Computed values

We ran PET-MAD-S 1.6 (machine-learned potential) on SnGe3Si12 (R3m) and found that its volume is 21 Å³ per atom.
We ran EAM (force field) on TaW (Cmmm, #65) (+1.5% uniaxial strain parallel to [100]) and found that its volume is 17 Å³ per atom.
When NiCo₂Si₂ (P3m1, #156) is calculated with PBE, the volume is 12 Å³ per atom.
When GeSb₂Te₄ (I4̄m2, #119) is calculated with PBEsol, the volume is 30 Å³ per atom.
We ran LDA on ordered Ga₀.₂Al₀.₈As (Imm2, #44) (+0.5% uniaxial strain parallel to [001]) and found that its volume is 22 Å³ per atom.
We ran PET-OMAD-S (machine-learned potential) on AgAuCuSn (P3m1, #156) and found that its volume is 19 Å³ per atom.
When Sr₂ZrTiO₆ (I4/m, #87) is calculated with rigid-ion Morse (force field), the volume is 13 Å³ per atom.
In experiments on Si (Fd-3m), the volume is 20.02 Å³/atom (diffraction). When diamond cubic Si is calculated with PBE, the volume is 21 Å³ per atom.
We ran PET-OMAD-S (machine-learned potential) on BaMgTe₄ (P2₁/c, #14) and found that its volume is 34 Å³ per atom.
In the lab, GeSe (Pnma) shows a volume of 22.57 Å³/atom (diffraction). We ran optB88-vdW on α-GeSe and found that its volume is 25 Å³ per atom.
In the lab, MgFe2O4 (Fd-3m) shows a volume of 10.43 Å³/atom (diffraction). We ran MACE-MPA-0 (machine-learned potential) on spinel MgFe₂O₄ (remark: not the ground state) and found that its volume is 11 Å³ per atom.
We ran PBEsol on PbSn4S5 (I4/mmm) (+0.75% biaxial strain in the (001) plane) and found that its volume is 24 Å³ per atom.